Computed values

Measurements on SiC (R3m) find a volume of 10.34 Å³/atom (27-layer polytype, diffraction). r2SCANh predicts that 27R-SiC has a volume of 10.3 Å³ per atom.
r2SCAN+rVV10 gives Cu<sub>11</sub>CoIn<sub>4</sub>S<sub>16</sub> (P-4, No. 81) a volume of 18.9 Å³ per atom.
r²SCAN gives Y<sub>4</sub>Ga<sub>2</sub>O<sub>9</sub> (P2<sub>1</sub>/c, No. 14) a volume of 14.0 Å³ per atom.
As measured, YbMo6S8 (R-3) has a volume of 18.36 Å³/atom (diffraction). r²SCAN predicts that Chevrel-phase YbMo<sub>6</sub>S<sub>8</sub> has a volume of 18.4 Å³ per atom.
r²SCAN predicts that Nb<sub>3</sub>V<sub>3</sub>Si<sub>2</sub> (R32, No. 155) has a volume of 14.8 Å³ per atom.
r²SCAN predicts that RaHfO3 (Pm-3m) has a volume of 15.0 Å³ per atom.
r2SCAN+rVV10 gives AcScO<sub>3</sub> (R-3c, No. 167) a volume of 13.7 Å³ per atom.
r2SCAN+rVV10 gives Rb<sub>3</sub>AgAu<sub>3</sub> (Imm2, No. 44) a volume of 30.3 Å³ per atom.
r²SCAN gives Ti8C6N (Fm-3m) a volume of 10.7 Å³ per atom.
r²SCAN gives Ti2ZnN (P63/mmc) a volume of 13.0 Å³ per atom.
r2SCAN+rVV10 predicts that Ca<sub>2</sub>AlVO<sub>6</sub> (P2<sub>1</sub>/c, No. 14) has a volume of 10.2 Å³ per atom.
r²SCAN predicts that K<sub>2</sub>PtH<sub>4</sub> (P4/mmm, No. 123) has a volume of 17.8 Å³ per atom.
HSE06 gives Tl<sub>2</sub>PdSe<sub>2</sub> (Pbam, No. 55) a volume of 26.5 Å³ per atom.
r²SCAN predicts that Mg2Ni20GeB6 (Fm-3m) has a volume of 9.8 Å³ per atom.
r2SCAN+rVV10 predicts that C<sub>29</sub>H<sub>4</sub> (P-1, No. 2) has a volume of 8.2 Å³ per atom.
Measurements on HgBr2 (Cmc21) find a volume of 32.73 Å³/atom (diffraction). r2SCAN+rVV10 gives HgBr<sub>2</sub> (P-3m1, No. 164) a volume of 29.4 Å³ per atom.
r²SCAN predicts that BePt<sub>4</sub>S<sub>5</sub> (P-4m2, No. 115) has a volume of 17.8 Å³ per atom.
r2SCAN+D4 gives Hg<sub>9</sub>Sc<sub>2</sub>Ge<sub>4</sub>F<sub>24</sub> (P-1, No. 2) a volume of 15.5 Å³ per atom.
r²SCAN predicts that Ra<sub>2</sub>Pd<sub>2</sub>Au (Cmmm, No. 65) has a volume of 29.2 Å³ per atom.
HSE06 gives KCa<sub>2</sub>CuV<sub>2</sub>O<sub>8</sub> (P-1, No. 2) a volume of 16.8 Å³ per atom.
Experimentally, ScS (Fm-3m) has a volume of 17.23 Å³/atom (diffraction). r²SCAN gives rock-salt ScS (Fm-3m) a volume of 17.7 Å³ per atom.
r²SCAN gives ScInMoO<sub>6</sub> (Pbcn, No. 60) a volume of 11.8 Å³ per atom.
r²SCAN predicts that CrTc<sub>4</sub>Si<sub>3</sub> (I4/mcm, No. 140) has a volume of 13.1 Å³ per atom.
r²SCAN gives CuPdO<sub>2</sub> (Pmmm, No. 47) a volume of 11.7 Å³ per atom.